Volume: calculated and measured

EuCu4P3 (P4/mmm). Calculations give 14.28 Å³/atom with LDA+U, 15.56 Å³/atom with optPBE-vdW, 14.44 Å³/atom with GGA-PBEsol, 15.31 Å³/atom with HSE, 14.71 Å³/atom with r2SCAN+rVV10, 15.14 Å³/atom with SevenNet-0 (machine-learned potential) and 14.93 Å³/atom with r²SCAN. In the lab it is 15.31 Å³/atom (293 K, diffraction).

KAuI3 (P21/c). Calculations give 42.29 Å³/atom with GGA-PBE and 37.74 Å³/atom with r2SCAN+rVV10. Measurements give 39.01 Å³/atom (diffraction).

K2Na3SiP3 (Pnma). Calculations give 24.94 Å³/atom with r2SCAN+rVV10, 25.35 Å³/atom with r²SCAN and 23.47 Å³/atom with HSE06+D3. Measurements give 25.05 Å³/atom (diffraction).

KAu4In2 (I4/mcm). Calculations give 23.88 Å³/atom with GGA-PBE and 22.96 Å³/atom with r²SCAN. In the lab it is 22.45 Å³/atom (293 K, diffraction).

K6Na3AlSb4 (P63/mmc). Calculations give 33.07 Å³/atom with r2SCAN+rVV10. Experiment gives 33.66 Å³/atom (diffraction).

BaCa4Co2N4 (P4/ncc). Calculations give 19.03 Å³/atom with r²SCAN. In the lab it is 19.33 Å³/atom (295 K, diffraction).

In2(N2H6)F8·2H2O (P-1). Calculations give 9.18 Å³/atom with r2SCAN+rVV10. Experiment gives 9.39 Å³/atom (diffraction).

thortveitite-type Cd2As2O7. Calculations give 14.42 Å³/atom with GGA-PBE, 14.27 Å³/atom with PBE+D3, 13.76 Å³/atom with r²SCAN, 13.38 Å³/atom with DFT-LDA, 13.84 Å³/atom with PBE0, 13.88 Å³/atom with GGA-PBEsol, 13.86 Å³/atom with HSE and 13.73 Å³/atom with PET-MAD-S 1.6 (machine-learned potential). Measurements give 13.55 Å³/atom (293 K, diffraction).

Cs4BaP6O18 (P31c). Calculations give 18.29 Å³/atom with r²SCAN. Experiment gives 18.15 Å³/atom (diffraction).

PbBPO5 (P3121). Calculations give 11.85 Å³/atom with r2SCANh, 12.31 Å³/atom with MS-B86bl, 11.97 Å³/atom with HSE, 12.29 Å³/atom with PET-OMat-S (machine-learned potential), 11.87 Å³/atom with GGA-PBEsol, 11.91 Å³/atom with r²SCAN and 11.92 Å³/atom with PET-MAD-S 1.6 (machine-learned potential). In the lab it is 11.55 Å³/atom (diffraction).

antifluorite Be2B. Calculations give 7.87 Å³/atom with GGA-PBEsol, 7.63 Å³/atom with DFT-LDA, 7.89 Å³/atom with PBE0, 7.96 Å³/atom with r²SCAN, 7.89 Å³/atom with r2SCAN+D4, 7.94 Å³/atom with B3LYP, 7.93 Å³/atom with SCAN and 7.95 Å³/atom with GGA-PBE. Experiment gives 8.49 Å³/atom (diffraction).

conichalcite CaCu(AsO4)(OH). Calculations give 11.03 Å³/atom with r2SCAN+U and 11.04 Å³/atom with r²SCAN. Measurements give 10.99 Å³/atom (293 K, diffraction).